First-principles data

With DFT-PBEsol, we obtain for Mo2ZnN (space group P63/mmc) a volume per atom of 12.3 Å3/atom.
Calculations on Ag10Al5F28Ga (space group P-1) with r2SCAN+rVV10 yield a volume per atom of 12.3 Å3/atom.
With DFT-HSE06, we obtain for K12SiTe3F10 (space group Im-3m) a volume per atom of 23.5 Å3/atom.
With DFT-r2SCAN, we obtain for CsNb3O7 (space group Pnma) a volume per atom of 16.1 Å3/atom.
Calculations on AuMo26 (space group Im-3m) with DFT-r2SCAN yield a volume per atom of 15.7 Å3/atom.
Calculations on LiCdInI3Br (space group Pnma) with DFT-r2SCAN yield a volume per atom of 33.8 Å3/atom.
Calculations on Co11Fe8Ge4 (space group P-42m) with DFT-r2SCAN yield a volume per atom of 11.8 Å3/atom.
With r2SCAN+rVV10, we obtain for O45Sb32 (space group R3m) a volume per atom of 17.8 Å3/atom.
Calculations on Al2GaTa (space group I-4m2) with DFT-r2SCAN yield a volume per atom of 15.5 Å3/atom.
Calculations on O36PbSi17 (space group I-4) with DFT-r2SCAN yield a volume per atom of 15.2 Å3/atom.
With r2SCAN+rVV10, we obtain for Bi3GaS6 (space group P2_1/m) a volume per atom of 23.7 Å3/atom.
With HSE06+D3, we obtain for HgZnSbI (space group Pmma) a volume per atom of 32.8 Å3/atom.
With DFT-r2SCAN, we obtain for AcGaO3 (space group Pm-3m) a volume per atom of 12.3 Å3/atom.
With DFT-r2SCAN, we obtain for Ba4LiNi (space group F-43m) a volume per atom of 42.6 Å3/atom.
Calculations on zinc tetrafluoroberyllate (space group Pnma) with DFT-r2SCAN yield a volume per atom of 11.2 Å3/atom.
Calculations on C2N5Ti8 (space group P4_12_12) with DFT-r2SCAN yield a volume per atom of 10.3 Å3/atom.
Calculations on I6PtSn (space group R-3) with r2SCAN+rVV10 yield a volume per atom of 36.2 Å3/atom.
Calculations on GeNb7S16 (space group P-1) with r2SCAN+rVV10 yield a volume per atom of 20.0 Å3/atom.
With r2SCAN+rVV10, we obtain for Ca8(OH)14Te·H2O (space group Cm) a volume per atom of 12.2 Å3/atom.
With DFT-r2SCAN, we obtain for SScSe (space group P-1) a volume per atom of 21.5 Å3/atom.
With DFT-PBEsol, we obtain for InLaSb (space group P4/nmm) a volume per atom of 31.2 Å3/atom.
With DFT-r2SCAN, we obtain for B4Cd4Hf3 (space group R-3m) a volume per atom of 15.0 Å3/atom.
Calculations on GaNi2Zn3 (space group P-3m1) with DFT-r2SCAN yield a volume per atom of 12.4 Å3/atom.
With DFT-r2SCAN, we obtain for C5HfTaTi2V (space group Cm) a volume per atom of 10.6 Å3/atom.
With r2SCAN+rVV10, we obtain for B2O6Te (space group P-1) a volume per atom of 10.6 Å3/atom.
Calculations on AlSi12C12NH (space group P3m1) with r2SCAN+rVV10 yield a volume per atom of 10.3 Å3/atom.
Calculations on Mg15RuS16 (space group Im-3m) with r2SCAN+rVV10 yield a volume per atom of 17.2 Å3/atom.
With HSE06+D3, we obtain for boron phosphide (space group R3m) a volume per atom of 11.3 Å3/atom. Experiment gives BP (F-43m) a volume of 11.68 Å³/atom (diffraction).
Calculations on As16Be4Ga8HSn4 (space group P2) with DFT-r2SCAN yield a volume per atom of 22.0 Å3/atom.
With DFT-r2SCAN, we obtain for NiZnP (space group P4/nmm) a volume per atom of 13.0 Å3/atom.
With r2SCAN+rVV10, we obtain for I5Te8Y7 (space group P1) a volume per atom of 37.3 Å3/atom.
Calculations on Ba3Bi4Br6I6Sr9 (space group P4/mmm) with DFT-HSE06 yield a volume per atom of 43.0 Å3/atom.